{"compound": "CsCuAu2S2", "space_group": "P-31m, trigonal", "system": "H(i)", "method": "r2SCAN+rVV10, against HSE06's band edges", "defect's donor level, below the conduction-band bottom [eV]": 1.64, "defect's acceptor level, above the valence-band top [eV]": 1.49, "defect's deepest level, from the nearer band edge [eV]": 1.05}
{"compound": "Si: the Si(001) surface with 3 Cl, 1 P and 1 Si added, structure e0b22a", "method": "r²SCAN", "energy from the start [eV]": -0.25}
{"compound": "solid solution of 10 mol% GaP in GaAs, Mg-doped at a level of 10^18.1 cm⁻³, grown under hydrogen (10^−2 bar, 1000 °C, anion share 0) and thermally annealed at 500 °C", "method": "VASP (PBEsol)", "log10 of the holes per cm³": 18.13, "supersaturation [eV]": -0.426}
{"compound": "SiC (polytype 4H, dopant Ga, dopant concentration 10^20.15/cm³, growth temp. 2200 °C, anion share 1)", "method": "VASP (PBEsol with hybrid band edges)", "remark": "in holes, at the solubility limit", "log10 of the doping limit per cm³": 15.88}
{"compound": "Ba2RhI2", "space_group": "R-3m, rhombohedral", "method": "vdW-DF3-opt2", "exfoliation energy [meV/Å²]": 13.5}
{"compound": "BaRh2B2", "space_group": "Fddd", "system": "(111) surface", "method": "r²SCAN", "work function [eV]": 2.1}
{"compound": "MoS2: monolayer MoS2 with 3 Mo removed, structure ea8b5b", "method": "Our DFT code (PBEsol)", "energy from the start [eV]": 5.14}
{"compound": "ThGa", "space_group": "Pnma", "system": "(110) surface", "method": "GGA-PBE", "surface energy [J/m2]": 1.2}
{"compound": "Y2MgNi2 (100)", "space_group": "P4/mbm, tetragonal", "system": "spin-restricted", "method": "r²SCAN", "surface energy [J/m2]": 1.3}
{"compound": "beta-dimolybdenum nitride", "expt.": "formation enthalpy = -69.61 kJ/mol (powder, 298 K, combustion calorimetry)", "method": "r²SCAN", "energy of formation [eV/atom]": -0.3}
{"compound": "HfO2: monoclinic HfO2 with 1 F and 2 H added, and 1 O removed, in charge state +1, structure fad108", "method": "r²SCAN", "energy from the start [eV]": -0.42}
{"compound": "K2BaTe2", "space_group": "C2/m", "method": "r2SCAN+rVV10", "net moment [μB/atom]": 0.0}
{"compound": "W2CO2", "space_group": "R-3m", "system": "(0001) surface", "method": "r²SCAN", "surface energy [J/m2]": 0.0}
{"compound": "surface of H2N–Si–Si–NH2 dimers strained by +1.5%", "method": "r2SCAN ΔSCF with a full core hole", "Si 2p shift of the left atom [eV]": 0.53, "Si 2p shift of the right atom [eV]": 0.48}
{"compound": "Th2Rh2Pb", "space_group": "Immm, orthorhombic", "method": "r²SCAN", "density [g/cm³]": 12.61, "energy above competing phases [meV/atom]": 129, "cohesive energy [eV/atom]": 5.86, "states at Fermi level [per eV per atom]": 0.36}
{"compound": "NiSi2 in the type-B orientation on silicon with a substrate doping of 2.5 × 10²⁰ cm⁻³", "method": "Our DFT code (r2SCAN)", "electron barrier [eV]": 0.683, "Fermi level's depth in the slab's own bands [eV]": 0.00, "log10 of the n-type contact resistivity [Ω cm²]": -8.31, "log10 of the p-type contact resistivity [Ω cm²]": -9.02}